[DFT-r2SCAN] Hf3NaN4 [Pm-3m]: elastic shear modulus = 188 GPa, Young modulus = 450 GPa
[vdW-DF3-opt2] CuBa [P63/mmc]: theoretical density = 4.87 g/cm^3, energy relative to the most stable decomposition products = -53 meV per atom, electronic DOS g(E_F) = 0.53 per eV per atom
[r2SCANh, of the electrons alone, at long wavelengths] Y2O4 [C2/m]: birefringence δ = 0.122, refr. index = 1.924
[DFT-r2SCAN] CdNi2Nd2 [P4/mbm]: atomic volume = 21 A^3/atom [experiment: volume 21.33 Å³/atom (diffraction)]